{"formula": "MnO2 (manganese dioxide)", "sg": "P42nm, no. 102", "case": "under 12 GPa", "xc": "HSE06 hybrid DFT", "computed E_gap [eV]": 2.5, "observed": "MnO2 (pyrolusite, P42/mnm) at ambient pressure: band gap = 0.25 eV"}
{"formula": "Ta2ZrC3", "sg": "Immm, no. 71", "xc": "r2SCAN meta-GGA", "computed E_gap [eV]": 0.0}
{"formula": "SrCeO3 (strontium cerate)", "sg": "P3m1, no. 156", "case": "-1.5% biaxial strain parallel to (0001)", "xc": "HSE06 hybrid DFT", "computed E_gap [eV]": 3.6}
{"formula": "ZrTaCN", "sg": "P4/mmm, no. 123", "case": "-0.8% uniaxial strain parallel to [001]", "xc": "WC", "computed E_gap [eV]": 0.0}
{"formula": "ordered Sn0.5Si0.5O2", "sg": "C2, no. 5", "case": "+3% biaxial strain parallel to (100)", "xc": "DFT (PBE)", "computed E_gap [eV]": 2.3}
{"formula": "rutile (titanium dioxide)", "xc": "GW (G0W0@PBE)", "computed E_gap [eV]": 3.1, "observed": "band gap = 3.0 eV (rutile, direct)"}
{"formula": "TiAl2", "sg": "Fm-3m", "case": "on the lattice of PtAl2", "xc": "DFT-LDA", "computed E_gap [eV]": 0.0}
{"formula": "Al3AsSb2", "sg": "Imm2, no. 44", "case": "+1.6% biaxial strain parallel to (001)", "xc": "DFT-LDA", "computed E_gap [eV]": 0.9}
{"formula": "ZrTe2 (zirconium ditelluride)", "case": "atomically thin sheet, under an in-plane biaxial strain of -0.75%", "xc": "DFT (PBE)", "computed E_gap [eV]": 0.0}
{"formula": "HfNb2N3", "sg": "I4/mmm, no. 139", "case": "+1.5% biaxial strain parallel to (110)", "xc": "r²SCAN+SOC", "computed E_gap [eV]": 0.0}
{"formula": "ordered PbSe0.25S0.25Te0.5", "sg": "P4/mmm, no. 123", "xc": "r²SCAN0", "computed E_gap [eV]": 1.0}
{"formula": "SnSe2 (tin diselenide)", "sg": "I-42d, no. 122", "xc": "HSE06@PBE", "computed E_gap [eV]": 2.1, "observed": "SnSe2 (1T layered hexagonal (trigonal), P-3m1): band gap = 1.0 eV (optical absorption)"}
{"formula": "ordered CaZrSe1.5Te1.5", "sg": "Amm2, no. 38", "xc": "vdW-DF-cx", "computed E_gap [eV]": 0.0}
{"formula": "CdSnGe2O4", "sg": "I4mm, no. 107", "case": "in the unit cell of MgSnGe2O4", "xc": "DFT-LDA", "remark": "doubtful: the gap is so narrow that the bands may be crossed or inverted", "computed E_gap [eV]": 0.1}
{"formula": "ordered CaZr0.5Ti0.5O2S", "sg": "I4mm, no. 107", "case": "in the unit cell of Pb2ZrTiO4S2", "xc": "DFT (PBE)", "computed E_gap [eV]": 2.1}
{"formula": "Ba2FeTaO6 (barium iron tantalate)", "sg": "P4/mmm, no. 123", "xc": "DFT (PBEsol)", "remark": "not the ground state", "computed E_gap [eV]": 0.0}